Computed values

| formula | symmetry | case | theory | remark | formation energy [eV per atom] | experiment |
|---|---|---|---|---|---|---|
| MnFe9CoPt | I4/mmm, No. 139 | I4/mmm ordered phase, 100% dissimilar pairs | DFT (PBEsol) | - | 0.02 | - |
| Pd3Mg7 | Im-3m, No. 229 | - | MS2 | doubtful: it includes the strain energy of another functional's geometry | -0.37 | - |
| Cu4InSn2Sb | Pmm2 | - | AM05 | doubtful: it includes the strain energy of another functional's geometry | 0.01 | - |
| GeSb2Se2Te2 | R-3m, No. 166 | - | DFT (r2SCAN) | - | 0.06 | - |
| CuAlS2 | P42/m | - | PBEsol+D3 | doubtful: it includes the strain energy of another functional's geometry | -0.67 | - |
| Ir3SiO8 | Immm, No. 71 | - | TM | doubtful: it includes the strain energy of another functional's geometry | -1.24 | - |
| NaHg2AlS4 | I-42m, No. 121 | - | DFT (r2SCAN) | - | -0.80 | - |
| TaCo | P4/mmm | - | RPA@r2SCAN | - | -0.05 | - |
| Ag2ZnSiTe4 | I-4, No. 82 | - | hybrid DFT (HSE06) | - | -0.29 | - |
| HfZrNi4Si4 | Cmmm, No. 65 | - | DFT (PBEsol) | - | -0.87 | - |
| Sc5FeAg4 | P4/mmm | - | rev-vdW-DF2 | doubtful: it includes the strain energy of another functional's geometry | -0.28 | - |
| Ge2Se3 | C2/c, No. 15 | - | DFT (r2SCAN) | doubtful: it relaxed to a cell whose proportions differ from the given one's by over 8% | -0.05 | - |
| Sn4PbZnSe6 | C2/m, No. 12 | - | DFT (PBEsol) | - | -0.43 | - |
| Pd3Cu2In2 | C2/m, No. 12 | - | DFT (r2SCAN) | - | -0.35 | - |
| Mn2CoSi | F-43m | - | rSCAN | - | -0.21 | - |
| NaTiS2 | P-3m1, No. 164 | - | r2SCAN-L | - | -1.54 | - |
| monoclinic KO3Cl | P21/m | - | SevenNet-0 (machine-learned potential) | - | -0.80 | formation enthalpy -397.7 kJ/mol (298.15 K, National Bureau of Standards evaluation of thermochemical measurements) |
| In2Al3As3Sb2 | Imm2, No. 44 | - | hybrid DFT (HSE06) | - | -0.38 | - |
| Na2AlH5 | P4/mmm, No. 123 | - | DFT (PBEsol) | - | -0.15 | - |
| InGe2 | I4/mmm, No. 139 | - | RPA@r2SCAN | doubtful: it includes the strain energy of another functional's geometry | 0.37 | - |
| PtAgNi2Al4 | Amm2, No. 38 | - | DFT (PBEsol) | - | -0.58 | - |
| LaMn2SiN | Cmcm, No. 63 | - | MACE-MPA-0 (machine-learned potential) | - | -0.79 | - |
| SrMgAg4Sn2 | R-3m, No. 166 | - | SevenNet-l3i5 (machine-learned potential) | - | -0.25 | - |
| TiW2Al2 | P4/mbm | - | hybrid DFT (HSE06) | - | -0.09 | - |